Calculated properties

- SrC2-II (space group C2/c): RPBE (remark: without LO-TO splitting) ω_max(Γ) 1855 cm⁻¹; vs measured: SrC2 (I4/mmm): highest zone-centre phonon 1852 cm⁻¹ (Raman)
- ordered AlAs₀.₂₅P₀.₇₅ (space group P4̄3m, No. 215): PBE (remark: without LO-TO splitting) ω_max(Γ) 418 cm⁻¹
- B₅AlP₄As₂ (space group Cm, No. 8): PBEsol (remark: without LO-TO splitting) ω_max(Γ) 787 cm⁻¹
- ZrSi5C6 (space group P3m1): PET-OMAD-S (machine-learned potential) (remark: without LO-TO splitting) ω_max(Γ) 885 cm⁻¹
- ordered In₀.₅Al₀.₅N (space group P3m1, No. 156): PBEsol (remark: without LO-TO splitting) ω_max(Γ) 705 cm⁻¹
- NbMoN2 (space group P3m1): PET-MAD-S 1.6 (machine-learned potential) (remark: without LO-TO splitting) ω_max(Γ) 678 cm⁻¹
- rock-salt InN (space group Fm3̄m, No. 225), (001) in-plane biaxial strain of +0.75%: PBEsol (remark: without LO-TO splitting) ω_max(Γ) 304 cm⁻¹; vs measured: InN (F-43m): highest zone-centre phonon 457 cm⁻¹ (film, Raman scattering)
- FeCo2Ni (space group P2/m): PET-OMat-S (machine-learned potential) (remark: without LO-TO splitting) ω_max(Γ) 294 cm⁻¹
- Hf₂W₂C₃ (space group R3̄m, No. 166): PBE (remark: without LO-TO splitting) ω_max(Γ) 660 cm⁻¹
- ordered ZnSe₀.₅Te₀.₅ (space group P3m1, No. 156): PBEsol (remark: without LO-TO splitting) ω_max(Γ) 214 cm⁻¹
- WN₂ (space group P6̄m2, No. 187), ε_[11̄00] = +1%, uniaxial: PBE (remark: without LO-TO splitting) ω_max(Γ) 1053 cm⁻¹
- Al₅InSb₆ (space group P31m, No. 157), (0001) in-plane biaxial strain of +1%: LDA (remark: without LO-TO splitting) ω_max(Γ) 315 cm⁻¹